Calculated properties

We ran PBE on Cu3Cl2Br in I4/mmm (remark: without LO-TO splitting) and found that its top zone-centre optical mode is 187 cm⁻¹.
When hexagonal WMoO₄ in P6̄m2 is calculated with PBE+D3(BJ) (remark: without LO-TO splitting), the top zone-centre optical mode is 719 cm⁻¹.
We ran PET-OMat-S (machine-learned potential) on tetragonal Cu₂ZnTiS₄ in I4̄ (remark: without LO-TO splitting) and found that its top zone-centre optical mode is 390 cm⁻¹.
We ran PBE+D3(BJ) on trigonal WMoS₂Se₂ in P3m1 (ε_biax = -2.4% in the (0001) plane) (remark: without LO-TO splitting) and found that its top zone-centre optical mode is 447 cm⁻¹.
We ran LDA on hexagonal TaNbC₂ in P6̄m2 (+1.6% (0001) biaxial strain, out-of-plane dimension fixed) (remark: without LO-TO splitting) and found that its top zone-centre optical mode is 699 cm⁻¹.
Experimentally, GaSb (F-43m) has a highest zone-centre phonon of 226 cm⁻¹ (by Raman scattering, on a bulk sample). When wurtzite gallium antimonide in P6₃mc (ε_biax = +1% in the (101̄0) plane) is calculated with PBEsol (remark: without LO-TO splitting), the top zone-centre optical mode is 218 cm⁻¹.
When cubic Laves phase CaRh₂ (P = 5 GPa) is calculated with PET-OMat-S (machine-learned potential) (remark: without LO-TO splitting), the top zone-centre optical mode is 274 cm⁻¹.
When CdCl2 in R-3m (-2% uniaxial strain along [11-20]) is calculated with PBE+D3(BJ) (remark: without LO-TO splitting), the top zone-centre optical mode is 226 cm⁻¹.
Experiment gives WSSe (P3m1) a highest zone-centre phonon of 422 cm⁻¹ (film, 1 layer, 10 K, Raman). When WSSe in P-3m1 (+1.5% uniaxial strain along [11-20]) is calculated with CHGNet 0.3.0+D3(BJ) (machine-learned potential) (remark: without LO-TO splitting), the top zone-centre optical mode is 381 cm⁻¹.
We ran LDA on cubic Zn₄Te₃Se in P4̄3m (remark: without LO-TO splitting) and found that its top zone-centre optical mode is 201 cm⁻¹.
When trigonal zinc silicon nitride in P3m1 is calculated with PBE (remark: without LO-TO splitting), the top zone-centre optical mode is 985 cm⁻¹.
We ran PBEsol on orthorhombic YAgSTe in Pmm2 (remark: without LO-TO splitting) and found that its top zone-centre optical mode is 325 cm⁻¹.
In experiments on SrF2 (Fm-3m), the highest zone-centre phonon is 383 cm⁻¹ (fluorite, 300 K). When cubic strontium fluoride in Fm3̄m is calculated with SevenNet-0 (machine-learned potential) (remark: without LO-TO splitting), the top zone-centre optical mode is 273 cm⁻¹.
We ran SevenNet-0 (machine-learned potential) on tetragonal Ag₂In₄Sn in I4mm (remark: without LO-TO splitting) and found that its top zone-centre optical mode is 105 cm⁻¹.
When rhombohedral PbSrF₄ in R3̄m is calculated with PBEsol (remark: without LO-TO splitting), the top zone-centre optical mode is 304 cm⁻¹.
When MnCoNi in P3m1 is calculated with MACE-MPA-0 (machine-learned potential) (remark: without LO-TO splitting), the top zone-centre optical mode is 226 cm⁻¹.